BaY2ZnO5 [No. 62] | HSE06 hybrid DFT | magnetization M: 0.0 μB per atom
YMoN3 [No. 15], temperature: 300, mass of: Mo, mass: 184.0 | Boltzmann equation in the hybrid HSE06, with Mo's mass set to 184 | average κL at 300 K (HSE06 BTE, one element's mass modified): 6.95 W/mK | largest eigenvalue of the κl tensor at 300 K (Peierls–Boltzmann equation, HSE06, mass of one species rescaled): 9.68 W/mK | smallest principal value of the HSE06 BTE lattice thermal conductivity tensor at 300 K with the mass of one element artificially altered: 5.02 W/mK | κph along the most conductive direction divided by κph along the least conductive at 300 K (Peierls–Boltzmann equation, HSE06, one element's mass artificially changed): 1.93 | directionally averaged lattice thermal conductivity of the isotopically pure crystal at 300 K from the Boltzmann transport equation using HSE06, with an altered atomic mass for one element: 7.05 W/mK | mean frequency-normalised phonon broadening at 300 K from HSE06 Boltzmann transport with one element's atomic mass artificially changed: 1.75 %
CsBeBr3 [No. 160] | r2SCAN, static, by perturbation theory | maximum static SHG coefficient for parallel polarizations: 1.19 pm/V | powder average of the second-order non-linear coefficient d at zero frequency: 0.80 pm/V
RbAgCd2 [No. 160] | phonons alone in r2SCAN, at 300 K | conduction-electron mean free path at 300 K calculated with r2SCAN plus any correction for spin-orbit interaction: 10.1 nm | phonon contribution to the electrical resistivity at 300 K at the r2SCAN level, with any spin-orbit coupling (SOC) correction included: 17.99 micro-ohm cm
Ga4SnSb2Te [No. 82], temperature: 600, bands: hse06, carriers: electrons, doping: 19 | strained cells' levels (r2SCAN, without spin-orbit coupling) | electron deformation potential: 5.2 eV
Cu2MgSiSeS3 [Pmn21] | r2SCAN+rVV10 | ρ: 3.83 g/cc | E_compound − E_competing phases: 19 meV atom⁻¹ | cohesive energy Ec: 4.14 eV atom⁻¹
Ti3TlC [No. 221] | r2SCAN meta-GGA | ρ: 7.83 g/cc | E_compound − E_competing phases: 15 meV atom⁻¹ | cohesive energy Ec: 5.28 eV atom⁻¹ | density of states at the Fermi level: 0.58 per eV per atom
SrZnBi2 [No. 139] | r2SCAN meta-GGA | magnetization M: 0.0 μB per atom
GdMgIn [No. 189] | r2SCAN, with independent particles | optical constant k of the film at 193 nm: 1.99 | thin-film refractive index (n) at λ = 193 nm: 0.89
CsBaNbS4 [P21/m], (011) surface | r2SCAN meta-GGA | surface formation energy: 0.2 J m-2
YNi2B2C [No. 139] | r2SCAN meta-GGA | middle principal plasma frequency normalised by the highest: 1 | solar absorptance of a flat surface: 45 % | luminous transmittance in daylight (10 nm film): 25 % | localised surface plasmon Q factor (−ε1/ε2) for 633 nm light: 0.00 | R at 633 nm: 52 % | absolute reflectance anisotropy between polarizations at 633 nm: 4 points
Y3AlO6 [No. 36] | AMSET (on r2SCAN's bands) | μe in the photodiode: 23.4 cm²/(V s) | photodiode hole mobility μh: 7.2 cm²/(V s)
CuPdSbS3 [P212121], temperature: 600, carriers: holes, doping: 19 | r2SCAN's bands with HSE06's correction to the gap (with spin-orbit coupling) | theoretical electronic band gap Eg with SOC included: 1.24 eV
Gd2Zr2O7 [Fd-3m], gap: HSE06, wavelength: 589, thickness: 500 | r2SCAN with independent particles and HSE06's gap | optical absorption coefficient α at 589 nm: 0.00 per μm | photovoltaic efficiency limit for an absorber thickness of 500 nm: 0.0 % | independent-particle electronic dielectric constant: 4.19 | constringence: 39.0
Ni3Ga7 [No. 229], temperature: 300 | Boltzmann equation in r2SCAN | ⟨Γ/ω⟩ (phonon BTE, r2SCAN, 300 K): 3.58 % | relative coherence contribution to the lattice thermal conductivity at 300 K (BTE, r2SCAN): 12.02 %
AuAlTe2 [No. 122] | r2SCAN+rVV10 | shear modulus: 20 GPa | Young's modulus E: 54 GPa
CsScW2O8 [P-3m1] | r2SCAN+rVV10 | volume per atom: 19 A^3/atom
TiNb4In [No. 65] | r2SCAN meta-GGA | K0: 145 GPa
Sr3Mg4Ge4 [No. 71] | r2SCAN+rVV10 | heat of formation: -0.6 eV atom⁻¹
BaCaZr2O6 [No. 44] | HSE06 hybrid DFT | theoretical min. direct gap: 5.31 eV
TaNbN [No. 129] | r2SCAN meta-GGA | resistivity ρ at 300 K: 23 micro-ohm cm
pyrochlore Bi2Sn2O7(331) slab [No. 227] | r2SCAN meta-GGA (remark: may be polar) | surface formation energy: 1.1 J m-2
Gd3GaO [No. 62] | r2SCAN meta-GGA | magnetization M: 4.6 μB per atom
SrZnSb2 [No. 129] | r2SCAN+rVV10 | volume per atom: 27 A^3/atom [expt.: SrZnSb2 (Pnma): volume = 28.08 Å³/atom (diffraction)]